Simulation summary

Q: What does mBEEF give for CdZn3S4 in R3m (at 3 GPa)?
A: The calculated E_g is 2.44 eV.
Experimentally, Cd0.25Zn0.75S (alloy, P63mc) has a band gap of 3.2 eV (film, optical absorption).